DFT results

formula, space group, system, theory, remark, result, expt.
Fe14CoPt, Pm-3m, "neutral iron vacancy (site 1 of 3), 32 atoms per supercell, pure elements as reference", PET-OMat-S (machine-learned potential), -, defect formation energy 2.00 eV, -
Sc2FeSi2 (010), C2/m, film thickness 3.9 Å, r2SCAN, -, computed band gap 0.00 eV, -
BaMgZn2Ga2, P-3m1, -, TASK, -, density of states within about 0.4 eV of the Fermi level 0.372 states/eV per atom, -
Sc5Sb4S (110), I4/mmm, film thickness 11.4 Å, r²SCAN+D3(BJ)-ATM+SOC, -, work function 4.02 eV, -
ordered Sr0.75Ca0.25S, Cmmm, "sulfur-site nitrogen (next to 1 Ca and 5 Sr), 1-in-16 replacement", DD-RSH-CAM, -, computed widest gap near the Fermi level 3.340 eV; computed gap between filled and empty levels 3.340 eV; net spin moment of the cell 1 μB; largest spin moment on one atom 0.901 μB, -
LaPtSi2, C2/c, "silicon-site germanium (3-fold site), 1-in-16 replacement", r2SCAN, -, density of states within about 0.4 eV of the Fermi level 0.344 states/eV per atom, -
WGaSe4, C2/m, -, r2SCAN, -, volume 22.0 Å³ per atom, -
Cu2GeSeTe2 (100), Imm2, film thickness 4.2 Å, PBEsol, -, computed smallest direct gap 0.596 eV, -
CsMnBr3, P63/mmc, -, PBEsol+U, not the ground state, largest spin moment on one atom 4.591 μB, "ordered moment 3.3 μB (for Mn, extrapolated to 0 K, by neutron scattering)"
Co8FeRu5Ni2, I-42m, -, SevenNet-l3i5 (machine-learned potential), -, energy of formation 0.09 eV per atom, -
rock-salt GaTe, Fm-3m, "(110) surface, 10.2 Å film", HSE12s, -, work function 4.67 eV, -
Mg2RhAl3, R-3m, "Au substituting for Rh, 1 in 4", MS-PBEl, doubtful, density of states within about 0.4 eV of the Fermi level 0.340 states/eV per atom, -
Sr2InAs2, Cmc2_1, -, MVS, -, computed band gap 0.00 eV, -
SnSi6C, P3m1, -, r2SCAN, -, lattice constant a 3.748 Å; lattice constant c 12.62 Å, -
In2GaSe2S, P3m1, "neutral sulfur on the gallium site (site 1 of 2), 36 atoms per supercell, pure elements as reference", MACE-MPA-0+D3(BJ) (machine-learned potential), -, defect formation energy 1.98 eV, -
FeCoNi, Pnma, "(001) surface, 7.4 Å film", r2SCAN, -, work function 4.08 eV, -
modified-fluorite ruthenium dioxide, -, "oxygen-site silicon, doped with 3.12% silicon", HSE06, -, density of states within about 0.4 eV of the Fermi level 0.235 states/eV per atom, -
Fr2MgSeS, Ima2, -, HSE06, -, energy of formation -1.32 eV per atom, -
CsH4MnO2F4, C2/c, -, PBEsol, -, largest spin moment on one atom 3.635 μB, -
ScInGaAl2N5, C2221, -, PET-MAD-S 1.6 (machine-learned potential), -, shear modulus (Hill average) 84.03 GPa; Young's modulus (Hill average) 217.4 GPa; highest zone-centre vibration of the computed cell 776.1 cm⁻¹; energy of mixing from In2GaAl2N5 and Sc2GaAl2N5 in the I-4m2 structure 1.801 meV/atom; Poisson's ratio (Hill average) 0.294; longitudinal speed of sound in a polycrystal 7.773 km/s, -
Ti3Sb, I4/mcm, -, PBEsol, -, energy of formation -0.38 eV per atom, -
LaPdZnGe2, I-4m2, "zinc-site indium, 1-in-5 replacement", r2SCAN, -, lattice constant a 4.286 Å; lattice constant c 10.71 Å; mean distance from the doped site to its 4 nearest neighbours 2.692 Å; change in volume per atom 1.700 %, -
1T'-TaTe2, C2/m, "P substituting for Te (site 2 of 3), 1 in 18", r²SCAN+D3(BJ), "doubtful: the cells may differ in a second way, such as a distortion that only some of them made, so their differences needn't come from the stated change", lattice constant a 15.09 Å; lattice constant b 3.625 Å; lattice constant c 9.410 Å; change in volume per atom 0.301 %, -
WCr4, I4/m, "neutral tungsten on the chromium site, 25-atom supercell", r2SCAN, -, mean outward shift of the defect site's first shell of neighbours 0.032 Å; largest shift of a host atom 0.047 Å, -
Ba12Sr3P2Te13, Fmm2, closely spaced dopants, vdW-DF2, doubtful, interaction energy of the pair (negative for attraction) -0.019 eV, -
Y3RhPd2Sn3, P-62m, -, PET-OMat-S (machine-learned potential), without LO-TO splitting, top optical phonon 181 cm⁻¹, -
Mo5Si3 (pentamolybdenum trisilicide), C2/c, "silicon-site carbon (next to 8 Mo and 2 Si), 1-in-12 replacement", PBEsol, -, substitution energy 3.06 eV, -
Nb2B3 (001), Cmcm, film thickness 9.3 Å, HSE06, -, computed band gap 0.00 eV, -
BaSrPdAg, F-43m, "(110) surface, 10.8 Å film", r2SCAN, -, surface energy 0.47 J/m², -
CsRbPtC2, P3m1, -, HSE06, -, computed band gap 1.94 eV, -
Nb3MoS7Se, R3m, "neutral sulfur vacancy (site 7 of 7), 36 atoms per supercell, pure elements as reference", rVV10, -, defect formation energy 2.51 eV, -
CrMnAl2 (110), P4mm, film thickness 8.2 Å, vdW-DF2, doubtful: it includes the strain energy of another functional's geometry, surface energy 1.38 J/m², -